EuZn5 (P6/mmm): theory against experiment

Volume. Calculations give 17.18 Å³/atom with r²SCAN+rVV10 and 17.49 Å³/atom with r²SCAN. Experiment gives 18.42 Å³/atom (diffraction) and 18.40 Å³/atom (diffraction).